Computed values

Crystal, Space group, System, Theory, Result, measured
trigonal In7Al8IrO24, #164, -, r2SCANh, enthalpy of formation -2.49 eV/atom, -
B2 thallium monochloride, -, -, HSE06, calculated energy band gap 2.73 eV, "band gap = 3.2 eV (single crystal, luminescence excitation spectra)"
BeGeN2, Pna21, C on N's site, "r2SCAN, against HSE06's band edges", donor CTL below the CB minimum 4.71 eV; acceptor charge transition level referenced to the VBM 1.58 eV; depth of the defect's deepest level from the nearer band edge 1.58 eV; peak position of the acceptor luminescence band 2.64 eV; defect capture barrier Eb (classical) 2.16 eV, -
Sc6NbTe7Br7, C2, -, r2SCAN+D4, barrier height for layer gliding 0.18 meV/Å²; sliding energy barrier (higher value if there are two interlayer gaps) 0.38 meV/Å², -
rhombohedral Ag15Cd4O20 (10-14) surface, #161, -, r2SCAN, surface formation energy 0.86 J m⁻², -
monoclinic TiSi5O12, #3, -, HSE06, calculated energy band gap 6.37 eV, -
Cu2Zn3Br8, P-4, -, r2SCAN+rVV10, bulk modulus K 18 GPa, -
tetragonal OsPt3Si2 (101) surface, #115, -, r2SCAN, surface formation energy 1.91 J m⁻², -
SrTeSe3, Pnma, -, r2SCAN+rVV10, volumetric mass density 5.57 g cm⁻³; energy relative to competing phases 23 meV per atom; atomisation energy per atom 3.48 eV/atom, -
trigonal GaMoTe3, #143, -, r2SCAN+D4, volumetric mass density 6.32 g cm⁻³; energy relative to competing phases 13 meV per atom, -
monoclinic Rb4Sn2Te7, #15, -, r2SCAN+rVV10, volume 42.2 A^3/atom, -
monoclinic Ag5MgBeAl5Te12 (10-1) surface, #5, -, r2SCAN, surface formation energy 0.37 J m⁻², -
rhombohedral ThMo6Se8, #148, -, r2SCAN+rVV10, bulk modulus K 95 GPa, -
cubic Be6SiCl4F12, #217, -, r2SCAN, calculated energy band gap 6.95 eV, -
tetragonal Sr2CuSIF2, #129, -, r2SCAN, volumetric mass density 4.83 g cm⁻³; energy relative to competing phases 17 meV per atom; atomisation energy per atom 4.57 eV/atom, -
orthorhombic chromium monoboride, -, -, r2SCAN, volume 8.3 A^3/atom, volume = 8.55 Å³/atom (diffraction)